First-principles data

| Crystal | Space group | Case | expt. | Theory | Remark | Result |
|---|---|---|---|---|---|---|
| Ga5As4Sb | I-4 | on the lattice of In5As4Sb | - | r2SCAN0 | doubtful: the run may have ended in a false, metastable or unconverged electronic or spin state | theoretical lowest direct band-gap energy E_dir 0.406 eV |
| Al₂CO | P4̄m2, #115 | +3% biaxial strain in the (001) plane | - | revM11 | - | theoretical lowest direct band-gap energy E_dir 7.970 eV |
| RbNaBe₂P₂ | P4mm, #99 | - | - | DD-RSH-CAM | - | theoretical lowest direct band-gap energy E_dir 1.677 eV |
| LiAgGa₂Te₄ | I4̄, #82 | - | - | PBEsol | - | theoretical lowest direct band-gap energy E_dir 1.040 eV |
| Mg3CdSe4 | Cmmm | on the lattice of Mg3ZnSe4 | - | LDA (VWN) | - | theoretical lowest direct band-gap energy E_dir 0.717 eV |
| CsAuMgTe₂ | Cmme, #67 | +1.5% biaxial strain in the (010) plane | - | HSE06 | - | theoretical lowest direct band-gap energy E_dir 3.275 eV; E(ε) − E(0) 1.292 meV per atom; mean in-plane stress σ_∥ (positive = tensile) 0.361 GPa |
| KSeO2Cl | P21/m | - | - | RS-DDH | - | theoretical lowest direct band-gap energy E_dir 3.513 eV |
| zinc-blende GaSb | - | - | band gap = 0.81 eV (zincblende, 4 K) | TPSSh | - | theoretical lowest direct band-gap energy E_dir 0.689 eV |
| AgAlTe2 | I-42d | - | band gap = 2.27 eV (300 K, room-temperature measurement quoted from Tell et al.) | PBEsol | - | theoretical lowest direct band-gap energy E_dir 1.088 eV |
| Ca₂Cu₂PAs | P6̄m2, #187 | -0.8% uniaxial strain along [1-100] | - | HSE06 | doubtful | theoretical lowest direct band-gap energy E_dir 1.346 eV |
| InBiS₄ | P2/c, #13 | - | - | HSE06 | - | theoretical lowest direct band-gap energy E_dir 0.697 eV; hole eff. mass (directional harmonic avg.) 0.235 mₑ |
| InGaAl3Sb5 | Imm2 | - | - | BEEF-vdW | - | theoretical lowest direct band-gap energy E_dir 0.339 eV |
| ZnV₂O₆ | Amm2, #38 | +1% biaxial strain in the (001) plane | unstrained ZnV2O6 (C2/m): smallest direct gap = 2.6 eV (powder, diffuse reflectance) | DD-r2SCANH | - | theoretical lowest direct band-gap energy E_dir 4.608 eV |
| CaWO₄ | I4₁/a, #88 | +1.5% biaxial strain in the (001) plane, other dimensions held | - | HSE06 | - | theoretical lowest direct band-gap energy E_dir 5.728 eV |
| Li₂MgPbSe₃S | P1, #1 | - | - | optB88-vdW | - | theoretical lowest direct band-gap energy E_dir 0.767 eV |
| CsK₃Au₂Sb₂ | Pm, #6 | - | - | r²SCAN | - | theoretical lowest direct band-gap energy E_dir 1.139 eV |